Simulation summary

formula; space group; system; functional; remark; result; experiment
tungsten manganese cobalt germanide (WMn4Co10Ge5); R-3m; -; PBE; -; "lattice constant a 4.087 Å; lattice constant c 50.08 Å"; -
CoAg intermetallic; R-3m; uniaxial strain ∥ [0001]: +0.75%; PBEsol; -; "lattice constant a 2.666 Å; lattice constant c 13.42 Å; density 10.06 g/cm³; mean distance to the nearest neighbour 2.666 Å; shortest distance from Ag to its first shell of neighbours 2.666 Å; longest distance from Ag to its first shell of neighbours 2.715 Å"; -
cadmium manganese selenide (Cd4MnSe5); R3m; -; PBEsol; -; "lattice constant a 4.275 Å; lattice constant c 52.08 Å; density 5.435 g/cm³; mean distance to the nearest neighbour 2.596 Å; shortest distance from Mn to its first shell of neighbours 2.492 Å; longest distance from Mn to its first shell of neighbours 2.556 Å"; -
TiSeTe; P-6m2; -; rev-vdW-DF2; -; "lattice constant a 3.582 Å; lattice constant c 13.17 Å; density 5.772 g/cm³; mean distance to the nearest neighbour 2.686 Å; shortest distance from Ti to its first shell of neighbours 2.605 Å; longest distance from Ti to its first shell of neighbours 2.766 Å"; TiSeTe (CdI2 type, P-3m1): density 5.79 g/cm³ (X-ray diffraction)
lanthanum yttrium aluminum oxide (La2YAl3O9); Cmmm; at 12 GPa; PBEsol; -; "lattice constant a 5.204 Å; lattice constant b 15.60 Å; lattice constant c 3.676 Å; density 6.587 g/cm³; mean distance to the nearest neighbour 1.983 Å; shortest distance from Y to its first shell of neighbours 2.542 Å"; -
Sm2Mn10Ir intermetallic; I4/mmm; -; PBE; -; "lattice constant a 4.086 Å; lattice constant c 25.02 Å"; -
Na3MnNi2O6; C2/m; -; PBE+U; -; "lattice constant a 5.256 Å; lattice constant b 8.930 Å; lattice constant c 5.633 Å; β of the conventional cell 108.7 °"; -
indium gallium aluminum oxide (InGa2AlO6); R3; -0.5% (0001) biaxial strain; PBE; -; "lattice constant a 5.118 Å; lattice constant c 13.70 Å; density 6.048 g/cm³; mean distance to the nearest neighbour 1.948 Å; shortest distance from In to its first shell of neighbours 2.097 Å; longest distance from In to its first shell of neighbours 2.288 Å"; -
Cu3CoNi2P3; Amm2; -1% biaxial strain in the (010) plane; PBE; -; "lattice constant a 3.493 Å; lattice constant b 10.38 Å; lattice constant c 5.852 Å; density 7.200 g/cm³; mean distance to the nearest neighbour 2.293 Å; shortest distance from P to its first shell of neighbours 2.209 Å"; -
lanthanum yttrium oxide (LaYO3); P-3m1; -3% (0001) biaxial strain; PBEsol; -; "lattice constant a 3.663 Å; lattice constant c 12.25 Å; density 6.434 g/cm³; mean distance to the nearest neighbour 2.293 Å; shortest distance from O to its first shell of neighbours 2.196 Å; longest distance from O to its first shell of neighbours 3.167 Å"; -
Sc2YAlN4; Pmmm; at 5 GPa; PBEsol; -; "lattice constant a 3.114 Å; lattice constant b 4.552 Å; lattice constant c 6.249 Å; density 4.908 g/cm³; mean distance to the nearest neighbour 2.157 Å"; -
Ru3Co5 intermetallic; Pmm2; -1.5% (010) biaxial strain; LDA; -; "lattice constant a 3.466 Å; lattice constant b 5.086 Å; lattice constant c 4.908 Å; density 11.48 g/cm³; mean distance to the nearest neighbour 2.382 Å; shortest distance from Co to its first shell of neighbours 2.357 Å"; -
Ge5Si2C3; Cm; -; r2SCAN; -; "lattice constant a 21.09 Å; lattice constant b 2.859 Å; lattice constant c 4.767 Å; density 5.373 g/cm³; mean distance to the nearest neighbour 2.032 Å; β of the conventional cell 101.8 °"; -
TiMo5 intermetallic; P4/mmm; -; PBE; -; "lattice constant a 3.157 Å; lattice constant c 9.523 Å; density 9.232 g/cm³; mean distance to the nearest neighbour 2.726 Å; shortest distance from Mo to its first shell of neighbours 2.712 Å; longest distance from Mo to its first shell of neighbours 2.761 Å"; -
barium zinc molybdenum oxide (Ba2ZnMoO6); Fm-3m; -; PBE; -; "lattice constant a 8.180 Å; density 6.456 g/cm³; mean distance to the nearest neighbour 2.150 Å"; a = 8.103 Å
barium calcium titanium oxide (BaCaTi2O6); Amm2; -1% (001) biaxial strain; r2SCAN; -; "lattice constant a 7.740 Å; lattice constant b 5.522 Å; lattice constant c 5.654 Å; density 5.073 g/cm³; mean distance to the nearest neighbour 2.034 Å; shortest distance from Ba to its first shell of neighbours 2.762 Å"; -
La2CoSnO6; P4/mmm; -; PBEsol; -; "lattice constant a 3.936 Å; lattice constant c 7.936 Å; density 7.449 g/cm³; mean distance to the nearest neighbour 2.081 Å; shortest distance from Co to its first shell of neighbours 1.923 Å; longest distance from Co to its first shell of neighbours 1.968 Å"; -
HfTiGe2O8; Pm; uniaxial strain ∥ [010]: +0.8%; PBEsol; -; "lattice constant a 6.011 Å; lattice constant b 3.808 Å; lattice constant c 8.849 Å; density 4.095 g/cm³; mean distance to the nearest neighbour 1.815 Å; shortest distance from O to its first shell of neighbours 1.745 Å"; -
TiMo6 intermetallic; Fmmm; -0.8% (010) biaxial strain; PBEsol; -; "lattice constant a 3.101 Å; lattice constant b 4.494 Å; lattice constant c 30.59 Å; density 9.718 g/cm³; mean distance to the nearest neighbour 2.673 Å; shortest distance from Mo to its first shell of neighbours 2.665 Å"; -
In3GaO6; R3; +1.5% biaxial strain in the (0001) plane; PBEsol; -; "lattice constant a 5.460 Å; lattice constant c 13.99 Å; density 7.037 g/cm³; mean distance to the nearest neighbour 2.061 Å; shortest distance from O to its first shell of neighbours 1.987 Å; longest distance from O to its first shell of neighbours 2.284 Å"; -
strontium barium ruthenium oxide (SrBaRu2O6); Fm-3m; at 2 GPa; PBE; -; "lattice constant a 7.974 Å; density 6.853 g/cm³; mean distance to the nearest neighbour 2.159 Å; shortest distance from O to its first shell of neighbours 1.993 Å; longest distance from O to its first shell of neighbours 1.993 Å; change in volume -1.193 %"; -
Sr2NiTeO6; I4/m; -; PBEsol; not the ground state; "lattice constant a 5.514 Å; lattice constant c 8.071 Å; density 6.192 g/cm³; mean distance to the nearest neighbour 2.076 Å"; Sr2NiTeO6 (monoclinic distorted perovskite, C2/m): density 6.15 g/cm³ (X-ray density, X-ray diffraction)
HfWCSi; R3m; uniaxial strain ∥ [1-100]: -1%; PBEsol; -; "lattice constant a 3.169 Å; lattice constant c 19.13 Å; density 11.98 g/cm³; mean distance to the nearest neighbour 2.270 Å; shortest distance from Si to its first shell of neighbours 2.608 Å; longest distance from Si to its first shell of neighbours 2.842 Å"; -
dysprosium iron rhodium germanide (Dy4Fe6RhGe6); Im-3m; -; PBE; -; lattice constant a 8.207 Å; -
LuMn4P12; Im-3; -; PBE; -; lattice constant a 7.904 Å; -
Mo2Ni3P; P63/mmc; -; PBEsol; -; "lattice constant a 4.697 Å; lattice constant c 7.317 Å; density 9.477 g/cm³; mean distance to the nearest neighbour 2.410 Å; shortest distance from P to its first shell of neighbours 2.284 Å; longest distance from P to its first shell of neighbours 2.284 Å"; a = 4.688, c = 7.601 Å (MgZn2 type, X-ray diffraction), density 9.15 g/cm³ (MgZn2 type, X-ray density, X-ray diffraction)
RhPd; P4/mmm; -3.6% uniaxial strain along [110]; PBEsol; -; "lattice constant a 2.680 Å; lattice constant c 3.873 Å; density 12.51 g/cm³; mean distance to the nearest neighbour 2.678 Å; shortest distance from Rh to its first shell of neighbours 2.678 Å; longest distance from Rh to its first shell of neighbours 2.740 Å"; -
GeZr2O6; C2; uniaxial strain ∥ [001]: +1%; PBE; -; "lattice constant a 9.946 Å; lattice constant b 6.052 Å; lattice constant c 6.472 Å; density 2.994 g/cm³; mean distance to the nearest neighbour 1.853 Å; shortest distance from O to its first shell of neighbours 1.774 Å"; -
hafnium tungsten vanadium nitride (HfW2VN2); P4mm; at 4 GPa; LDA; -; "lattice constant a 3.050 Å; lattice constant c 7.456 Å; density 14.97 g/cm³; mean distance to the nearest neighbour 2.112 Å; shortest distance from N to its first shell of neighbours 1.972 Å; longest distance from N to its first shell of neighbours 2.235 Å"; -
manganese palladium germanide (MnPdGe); P-62m; without spin polarization; PBE; -; "lattice constant a 6.345 Å; lattice constant c 3.695 Å; density 9.048 g/cm³; mean distance to the nearest neighbour 2.473 Å"; MnPdGe (P-62m): a = 6.639, c = 3.577 Å (diffraction)
In2BAlN4; I-4; +1% (001) biaxial strain; PBEsol; -; "lattice constant a 4.610 Å; lattice constant c 8.426 Å; density 5.999 g/cm³; mean distance to the nearest neighbour 1.787 Å; shortest distance from In to its first shell of neighbours 2.152 Å; longest distance from In to its first shell of neighbours 2.206 Å"; -
NbWSe4; -; sheet; PBEsol; -; "lattice constant a 3.355 Å; lattice constant b 5.806 Å; mean distance to the nearest neighbour 2.538 Å; height between the outermost atoms 3.404 Å; shortest distance from W to its first shell of neighbours 2.524 Å; longest distance from W to its first shell of neighbours 2.545 Å"; -